(112̄0)-oriented trigonal Al₂PAs surface [P3m1, No. 156], thickness t = 3.9 Å / r2SCAN / valence band maximum below the vacuum level: 6.08 eV
(001)-oriented tetragonal Fe₂Mn surface [I4/mmm, No. 139], thickness t = 10.6 Å / r2SCAN / density of states within about 0.2 eV of the Fermi energy: 0.842 states/eV per atom / spin polarization around the Fermi energy: -19.70 % / maximum site-projected spin moment: 2.931 Bohr magnetons
Bi4Sb4Se6Te5S [Pm] / PET-MAD-S 1.6+D3(BJ) (machine-learned potential) / Hill shear modulus: 18.64 GPa / modulus of elasticity (Hill average): 46.88 GPa / highest zone-center phonon frequency of the computed cell: 221.5 1/cm / mixing energy relative to Bi₂Sb₂Se₃Te₃ and Bi₂Sb₂Se₃S₃ in the R3m structure: -4.671 meV/atom / isotropic Poisson ratio (VRH): 0.258
trigonal Cu₂TeSe [P3m1, No. 156] / PBEsol / ρ: 6.459 g/cm3 / mean nearest-neighbour distance: 2.413 Å / lattice constant a: 4.054 Å / c-axis length: 18.08 Å / mean Te–neighbor distance (4 nearest neighbors): 2.552 Å
alpha-quartz GeO2 [P3221], (0001) surface, 7.6 Å film / r2SCAN / valence band maximum below the vacuum level: 8.60 eV
cubic ZnCo₂S₄ [Fd3̄m, No. 227], neutral S antisite on the Co site (S(Co)), simulation box of 28 atoms / PBEsol (remark: doubtful) / M_tot per cell: 0.001 Bohr magnetons / maximum site-projected spin moment: 0.001 Bohr magnetons
(100)-oriented tetragonal ScAuGe surface [P4/nmm, No. 129], thickness t = 7.1 Å / PBE / γ_surf: 0.79 J/m²
orthorhombic ZrTi₃O₈ [Cmmm, No. 65], neutral Ti monovacancy (V(Ti)) (site 2 of 2), 24-site supercell, all Δμ = 0 relative to the elemental phases / r2SCAN / ΔEf: 16.29 eV
rhombohedral gallium telluride [R3m, No. 160], free-standing 2D crystal, layer count 1 / HSE06@PBE / computed smallest direct gap: 2.621 eV [measured: GaTe (P63/mmc): smallest direct gap 1.45 eV (film, optical transmission)]
hexagonal Ge₅C [P6̄2m, No. 189], substitutional As impurity at the C site (As(C)), with 25% arsenic / PBEsol (remark: doubtful) / density of states within about 0.4 eV of the Fermi energy: 0.185 states/eV per atom
monoclinic InGa₃As₃Sb [Cm, No. 8] / MACE-MPA-0 (machine-learned potential) / Debye temperature (elastic): 246.7 K
defect chalcopyrite cadmium indium selenide / PBEsol / V/N: 28.2 Å^3/atom
tetragonal bismuth oxyselenide [I4/mmm, No. 139] / SevenNet-l3i5 (machine-learned potential) / V/N: 19.1 Å^3/atom [measured: volume 18.49 Å³/atom (diffraction)]
(100)-oriented orthorhombic lithium metagermanate surface [Cmc2₁, No. 36], thickness t = 14.4 Å / WC / electron affinity χ: 2.35 eV
hexagonal indium monosulfide [P6₃/mmc, No. 194], free-standing 2D crystal, 4-layer-thick film / GLLB-SC / computed band gap Eg: 2.08 eV [measured: bulk InS (orthorhombic, Pnnm): band gap 1.9 eV]
cubic Ce₃HfO₈ [Pm3̄m, No. 221] / r2SCAN (remark: doubtful: it includes the strain energy of another functional's geometry) / mixing energy relative to CeO₂ and HfO₂ in the Fm3̄m structure: 47.42 meV/atom
(010)-oriented orthorhombic aluminum niobate surface [Cmmm, No. 65], thickness t = 6.6 Å / optB86b-vdW / computed band gap Eg: 2.89 eV
(112̄0)-oriented rhombohedral silver surface [R3̄m, No. 166], thickness t = 4.3 Å / PBEsol / γ_surf: 1.17 J/m² [measured: Ag (Fm-3m): mean surface energy 1.1 J/m² (solid-vapour, at the melting point)]
(101̄1)-oriented trigonal BaCd₂Sb₂ surface [P3̄m1, No. 164], thickness t = 11.0 Å / LDA / electron affinity χ: 3.28 eV
(110)-oriented orthorhombic Na₂LiGaAs₂ surface [Cmce, No. 64], thickness t = 4.6 Å / PBE / computed band gap Eg: 0.81 eV
Pd2Ga9Pb [P4/m], far pair / LDA / density of states within about 0.4 eV of the Fermi energy: 0.300 states/eV per atom
trigonal In₂AlAsSb₂ [P3m1, No. 156], substitutional Cd impurity at the Al site (Cd(Al)), on 1 of 4 sublattice sites / r2SCAN / lattice constant a: 4.421 Å / c-axis length: 11.04 Å / average bond length at the dopant site (4 nearest neighbors): 2.754 Å / ΔV_atom/V_atom: 0.710 %
trigonal Ni₂In₃ [P3̄m1, No. 164], neutral interstitial B atom (Bᵢ), simulation box of 30 atoms / PBE / density of states within about 0.4 eV of the Fermi energy: 0.326 states/eV per atom
rhombohedral TlAl [R3̄m, No. 166] / PBEsol / density of states within about 0.4 eV of the Fermi energy: 0.474 states/eV per atom